Compound, Space group, System, Theory, Remark, Volume per atom [Å^3/atom], experimental value
tetragonal iron (Fe), #139, +0.8% strain applied along the [100] axis, SevenNet-0 (machine-learned potential), -, 10.7, "unstrained Fe (Im-3m): volume = 11.64 Å³/atom (10 K, diffraction)"
CoWP, Pnma, -0.5% uniaxial strain along [010], CHGNet 0.3.0 (machine-learned potential), doubtful: it relaxed to a cell whose proportions differ from the given one's by over 8%, 12.2, -
Y2GaAlN4, P2/m, -, DFT-PBEsol, -, 11.6, -
cubic AuLiSb, #216, -, PET-OMat-S (machine-learned potential), -, 22.2, -
Sc3SnC, Pm-3m, -, AM05, -, 18.0, -
trigonal ordered HfS1.5Se0.5, #156, -, PET-OMAD-S+D3(BJ) (machine-learned potential), -, 20.8, -
tetragonal Ge2N4Si, #122, "biaxial ε∥ = +2%, (001) plane", DFT-PBEsol, -, 10.9, -
monoclinic Br3CuIn, #14, -, PET-OMat-S (machine-learned potential), -, 29.7, -